At the HSE06 hybrid DFT level, cubic W3Ta5 in Im-3m, #229 shows a cell volume per atom of 17.1 Å^3/atom.

At the r2SCAN+SOC level, the (010) surface of MgPtPd4 in Cmmm (17.4 Å film) shows a DOS within ~0.2 eV of EF of 1.009 states/eV per atom.

According to HSE06 hybrid DFT, monoclinic NiOsY2Si2Ge2 in Pm, #6 has a calculated band-gap energy of 0.00 eV.

According to HISS, Ti3Sb in I4/mcm has a calculated band-gap energy of 0.00 eV. When Ti3Sb (A15, Pm-3n) is measured, the band gap is 0 eV (a metal, no gap).

According to TASK, tetragonal KCsTeCl4I2 in I-4m2, #119 has a median energy of optical transitions of 5.505 eV.

According to r2SCAN meta-GGA, the (100) facet of tetragonal Al3IrLa in I4mm, #107 (6.4 Å film) has an average nearest-neighbor distance ⟨dNN⟩ of 2.599 Å, a height difference between the highest and lowest nuclei in the film of 4.519 Å and a shortest interatomic distance d_min of 2.414 Å.

According to MS0, W2Al5 in P4/mbm has a DOS within ~0.4 eV of EF of 0.427 states/eV per atom.

According to PET-MAD-S 1.6 (machine-learned potential), cubic RhZrSb in F-43m, #216 has a polycrystalline P-wave velocity of 5.091 km/s, a polycrystalline transverse sound velocity of 2.714 km/s and an elastic-constant Debye temperature TD of 328.3 K.

According to MS1, a neutral Ra vacancy in Ra2FeTaO6 in Fm-3m (40-atom cell, from the pure elements) (remark: not the ground state; doubtful: it includes the strain energy of another functional's geometry) has a defect formation energy of 8.01 eV.

According to r2SCAN meta-GGA, Ba2ScTiO6 in Fm-3m has a formation energy of -3.26 eV/atom.

At the r2SCAN+D3(BJ)-ATM level, a neutral Ir-on-Zr antisite defect (IrZr) in tetragonal Ir3MoZr4 in I4/mmm, #139 (32-atom cell, from the pure elements) shows a defect formation energy of 2.43 eV.

At the r2SCAN meta-GGA level, the (110) surface of Cs2ThH2S4 in P-1 (6.5 Å film) shows a surface energy σ of 0.36 J m-2.

According to r2SCAN+D3(BJ), tetragonal AuRb3Br2 in I4/mmm, #139 has a calculated widest band gap in the vicinity of the Fermi level of 3.256 eV and a calculated energy of the lowest unoccupied state relative to the highest occupied state of 3.256 eV.

At the r2SCAN meta-GGA level, hexagonal In2NiIrMg4 in P-6m2, #187 shows a DOS within ~0.4 eV of EF of 0.463 states/eV per atom.

According to vdW-DF-cx, orthorhombic nickel orthovanadate in Cmce, #64 has a calculated widest band gap in the vicinity of the Fermi level of 0.484 eV and a calculated energy of the lowest unoccupied state relative to the highest occupied state of 0.484 eV. Experiment gives it a band gap of 2.29 eV (Kagome staircase, single crystal, 300 K, optical absorption).

At the HSE06 hybrid DFT level, monoclinic AgBa4P in P2/m, #10 shows a calculated band-gap energy of 0.00 eV.